DFT results

## zirconium diarsenide (Pnma, #62), axes b < a < c
DFT (r2SCAN) results
unit-cell edge length a: 6.830 Å
cell length b: 3.714 Å
lattice parameter c: 9.088 Å
measured: a = 6.801, b = 3.688, c = 9.033 Å (orthorhombic PbCl2-type, Pnma setting, quoted from earlier crystallographic work, on the paper's own axes)

## diamond (carbon), niobium substitutional
DD-RSH-CAM results
remark: less sure for a partly filled d or f shell
E(+1/0) - E_VBM: 2.63 eV
E_CBM - E(+1/0): 2.93 eV

## amorphous In-Ga-Zn oxide (In:Ga:Zn = 2:3:1), O atom (neighbours Ga at 1.83 Å (which has 3 O), Ga at 1.88 Å (5 O), In at 2.13 Å (5 O); 3.09 Å from the defect) at an O vacancy (charge +1; the missing O was bonded to 2 Ga and 1 Zn; nearest metals Ga at 1.8 Å, Zn at 2.0 Å, In at 2.5 Å, Ga at 3.0 Å and Zn at 3.2 Å)
DFT (r2SCAN) results
remark: not checked against measurements; a learned potential made the glass; it may ionize in a larger cell; this form is never the stable one in HSE06
isotropic component of the ¹⁷O hyperfine tensor: -60.0 MHz
¹⁷O hyperfine principal value (smallest in magnitude): -53.4 MHz
intermediate-magnitude principal value of the ¹⁷O hyperfine tensor: -53.7 MHz
oxygen-17 principal hyperfine parameter A of largest magnitude: -72.9 MHz

## clean C54 TiSi2(001) surface, Cl atom (bonded to Ta) of intact adsorbed TaCl5, coverage 0.64 per nm²
PBEsol ΔSCF on r2SCAN+rVV10 geometries results
remark: its lab check passed, but had no case like this; the thin slab distorts; the surface is metastable, as it has a lower form; at best metastable, as a reacted form is lower; a charge-transfer final state, so the main line may lie higher
Cl 2p3/2 core-electron binding energy (CEBE) from E_F on a scale anchored to one measured line: 197.50 eV

## the CsCl-type RuSi(110) / 6.7 F atoms per nm² / CsCl-type RuSi(110) junction, listed from the bottom up, close-packed rows parallel
LAK + Landauer transport results
remark: the same calculation in r2SCAN missed its lab check on sharp joins of pure metals; an idealized interface; a lower structure may exist
specific resistance: 7.21 fΩ m²
mean electron reflectivity: 75.7 %
conductance per area from the Landauer formula: 0.1050 ×10¹⁵ S/m²

## O-deficient site (V_O) with added N close to the a-HfO2/a-In2O3 interface, 5.4 Å into the amorphous HfO2 from interface 1
HISS results
remark: one site in one model; a nearby site is lower; a lower state of another sort isn't counted; a lower structure may be missing; not checked against measurements
binding energy of N relative to a free N atom (positive if bound), Fermi level at the CBM of amorphous In2O3: 4.98 eV

## amorphous In-Ga-Zn oxide (In:Ga:Zn = 3:1:2), O atom (bonded to 2 In and 1 Ga; 3.80 Å from the defect) at an O vacancy holding one H (charge -1; as H on metal; the missing O was bonded to 2 In and 2 Zn; nearest metals In at 1.3 Å, In at 1.7 Å, In at 2.8 Å, Zn at 3.8 Å and Ga at 3.8 Å)
LAK on r2SCAN geometries results
remark: such values missed their lab check; a learned potential made the glass; metals trap two of the electrons, and in HSE06 such forms are almost never as stable as charge +1
NQCC C_Q for ¹⁷O: 4.45 MHz

## gas-phase reaction Ru(EtCp)Me(CO)2 + SiH4 → Ru(EtCp)H(CO)2 + SiH3Me
CCSD(T)//PBE0-D3(BJ) results
remark: not checked against measurements
reaction enthalpy at 298 K: -63.1 kJ/mol

## WSi2 (I4/mmm), Ni on W's site
DFT-PBEsol results
remark: not checked against measurements
formation energy relative to the most stable Ni site in the extreme W-rich limit, where a native defect has zero formation energy: 4.47 eV
formation energy relative to the most stable Ni site in the extreme Si-rich limit, where a native defect has zero formation energy: 0.00 eV
formation energy relative to the most stable Ni site, at the midpoint of the chemical potential range: 0.52 eV

## bare W(110), bis(ethylbenzene)molybdenum adsorbed on a full inhibitor layer of butanethiol (bound by BuSH → C4H9* + S* + ½ H2; 2.7 per nm²), less one molecule per cell,, 1.48 nm² cell
r2SCAN+rVV10 results
remark: not checked against measurements; a structure isn't fully relaxed
E_ads of the molecule (negative = bound): -1.23 eV

## Mo/N-terminated β-Mo2N(001) with adsorbed Mo(NH2)F5
optB88-vdW//rev-vdW-DF2 results
remark: the same calculation in rev-vdW-DF2 missed its lab check
formation energy ΔE_f with respect to solid molybdenum and gaseous HF, NH3 and H2: -6.00 eV

## uncovered GaN (10-10) crystal face, etch step (*N)2(*NCl)GaCl → the surface without it + GaCl(g) (GaCl leaving; once the site has reacted with 1 Cl2), 0.99 nm² cell
r2SCAN+rVV10 results
remark: not checked against measurements; the product is barely a minimum
desorption energy of the gas-phase product: 3.10 eV

## gas-phase conversion of MoOCl4 to MoOCl3I via protonolysis by HI with release of HCl
PBE0-D3(BJ)//ωB97X-D3(BJ) results
remark: the same calculation in ωB97M-V missed its lab check on transition metals' reaction enthalpies
enthalpy of reaction at 298 K: -4.5 kJ/mol

## Si(100)-(2×1), with one OH and one H on each dimer, and every OH on the same side of the row, reaction O-[C3H9Si]* + Ru(EtCp)2 → O-Ru(EtCp)* + [C3H9Si]EtCp (Ru(EtCp)2 = bis(ethylcyclopentadienyl)ruthenium) at a full inhibitor layer of (dimethylamino)trimethylsilane (bound by SiMe3(NMe2) + H* → SiC3H9* + C2H7N; 3.4 per nm²), 1.18 nm² cell, gas at 10 Pa
transition-state theory on r2SCAN+rVV10 results
remark: not checked against measurements; crowded by its periodic images; from a constrained structure, not a true saddle; with estimated vibrations
Arrhenius activation energy at 250 °C, relative to the adsorbed state: 6.83 eV
log₁₀ of the Arrhenius prefactor for the surface reaction starting from the adsorbed state, in s⁻¹, at 250 °C: 11.1
log k (base 10, k in s⁻¹) for the surface reaction from the adsorbed state at 250 °C: -54.7

## (0001) surface of β-Si3N4 bearing 6.0 NH2 and 6.0 NH per square nanometer, band of the symmetric N-H stretch of weakly hydrogen-bonded NH2 bonded to Si (one mode per cell) at the reacting site before the step N-H* + SiH2I2 → N-SiH2I* + HI, 1.5 nm² cell
r2SCAN+rVV10 results
remark: not checked against measurements
infrared band strength per cell for out-of-plane polarisation: 0.0 km/mol

## one W atom on free-standing pristine hexagonal bilayer SiO2
HSE06+rVV10 on r2SCAN+rVV10 geometries results
remark: the same calculation in r2SCAN+rVV10 missed its lab check; a lower site may be missing
E_bind at the most favourable binding site, free-atom reference, positive when bound: 0.71 eV

## monoclinic (P21/c) ZrO2 with Al on 3.12% of the cation sites and F on 1.56% of the anion sites, stress-free, one quasi-random Zr31AlO63F cell
HSE06 on r2SCAN+rVV10 geometries results
remark: not checked against measurements
ΔE relative to the polar Pca2_1 phase: -61.3 meV per formula unit

## zinc-blende SiGe (F-43m), interstitial C, an ordered alloy, charge +1, spin 1/2, about C2v symmetry, nucleus: Si with 4 Ge at 2.39 to 2.40 Å, 9.17 Å from the atom with the most spin, mean of 4 alike
hybrid DFT (HSE06) results
remark: sensitive to the k-mesh; the isotropic part lacks core polarization
A_iso(²⁹Si): -4.35 MHz
anisotropic ²⁹Si hyperfine constant b (A∥ = a + 2b): -0.35 MHz

## amorphous Al2O3 with 7.2 F atoms/nm², Cl atom (bonded to Al; one of 2 alike) of intact adsorbed AlCl3, coverage 0.90 per nm²
HSE06 ΔSCF on r2SCAN+rVV10 geometries results
remark: its lab check passed, but had no case like this; one small patch, and a learned potential made the glass; the surface is metastable, as it has a lower form; a bond of the surface opens
binding energy E_b of the chlorine 2p3/2 level with respect to the vacuum level of the surface without adsorbates (calibrated to one measured line): 205.14 eV

## In-Ga-Zn oxide (amorphous, 1:3:6 metal atomic ratio), O atom (neighbours Ga at 1.90 Å (which has 4 O), Zn at 1.99 Å (4 O), Zn at 2.05 Å (5 O), Zn at 2.21 Å (4 O)), defect-free, quenched sample 3, 1 eV broadening, energy scale calibrated to ZnO's measured peak
r2SCAN with a full core hole results
remark: such values missed their lab check; a learned potential made the glass
rising-edge energy at 0.25 Mb in the O K-edge absorption spectrum: 532.21 eV
spectral centroid E_c of the oxygen K-edge absorption in the range 528 to 548 eV: 538.66 eV
position of the 1st of 3 absorption peaks at the O K edge: 534.5 eV
E_peak (O K-edge XAS, 2nd of 3 peaks): 539.0 eV
O K-edge absorption peak energy (3rd of 3 peaks): 545.2 eV

## amorphous HfO2 with 6.7 OH/nm², 1-hexene adsorbed, 1.19 nm² cell
transition-state theory on rev-vdW-DF2//r2SCAN+rVV10 results
remark: not checked against measurements; one patch of a glass that a learned potential made
E_a(molecular desorption, 250 °C) in the Arrhenius rate law: 0.62 eV
log10(k_des/s⁻¹) for molecular desorption at 150 °C: 9.6
log10(k_des/s⁻¹) for molecular desorption at 250 °C: 11.0
log10(k_des/s⁻¹) for molecular desorption at 350 °C: 11.9
log10(k_des/s⁻¹) for molecular desorption at 450 °C: 12.6

## CoSi2(111) (bare, Si-Co-Si termination), Co atom (in C2CoNO3; bonded to N and 2 C, and to Si and Co of the surface) of reacted Co(CO)3(NO) (split into C2CoNO3 (on Co and Si) and CO (on Co)), coverage 0.91 per nm²
RPBE ΔSCF on r2SCAN+rVV10 geometries results
remark: not checked against measurements; other products may be lower; less sure for a transition metal in a compound
Co 2p3/2 core-level shift relative to Co bonded to N and 3 C in gas-phase Co(CO)3(NO), with the work function of the adsorbate-free surface added: -2.58 eV

## Σ5 (201) twin boundary in B20 CoSi
DFT (r2SCAN) results
shortest Co–Co interatomic distance: 2.61 Å
shortest Co–Si interatomic distance: 2.20 Å
shortest Si–Si interatomic distance: 2.37 Å

## polar Pca2₁ phase of HfO2 with 3.12 cat.% Mg and compensating vacancies on 1.56% of O sites, (111) film at -1% biaxial strain, one quasi-random Hf31MgO63 cell
HSE06 on r2SCAN+rVV10 geometries results
remark: not checked against measurements
theoretical band gap (counting any defect levels): 5.38 eV